Simulation summary

HSE06+D3(BJ) run on In3 Te4 (#166), +1.5% [1-100] uniaxial strain finished: calculated band gap = 0.00 eV
SCAN run on β-magnesium silver antimonide (#129), (100) in-plane biaxial strain of +2.25% finished: calculated band gap = 0.00 eV; vs experiment: unstrained MgAgSb (I-4c2): band gap 0.16 eV (estimate from experiment)
DD-r2SCANH run on H1 I2 Rb1 (#15) finished: calculated band gap = 6.18 eV
HSE06 run on Cs4 Cu1 O2 Rb1 S1 (#123) finished: calculated band gap = 2.14 eV
PBEsol+DMFT run on ZrNbAl2Ga2 (Imm2) finished: calculated band gap = 0.00 eV
mBEEF run on Cu2In2STe3 (C2) finished: calculated band gap = 0.37 eV
HSEsol run on Ag1 Au1 Mg2 (#225) finished: calculated band gap = 0.00 eV
HSE06 run on Br1 Cl1 I1 Rb1 (#160) finished: calculated band gap = 2.94 eV
optB86b-vdW run on Cd2 Mg3 Se6 Zn1 (#156), constrained to the Mg3Cd2ZnS6 lattice finished: calculated band gap = 1.36 eV
r²SCAN run on La1 O9 Sr3 Y3 (#146) finished: calculated band gap = 4.11 eV
HSE06 run on B6 Fe1 Ti2 (#166) finished: calculated band gap = 0.00 eV
HSE06 run on In1 K1 S3 (#36) finished: calculated band gap = 1.29 eV
HSE06 run on hexagonal Fe3Sn, +1% strain along [1-100], no Poisson relaxation finished: calculated band gap = 0.00 eV
HSE06 run on CuPt-ordered Ga2PAs (R3m), +1% biaxial strain in the (0001) plane finished: calculated band gap = 1.76 eV; vs experiment: unstrained GaP0.5As0.5 (alloy, F-43m): band gap 2.05 eV
B3PW91 run on ordered Hg0.5Zn0.5Se (#26) finished: calculated band gap = 1.21 eV
evGW0@r2SCAN run on ordered Mg0.75Hg0.25Te (#6) finished: calculated band gap = 2.23 eV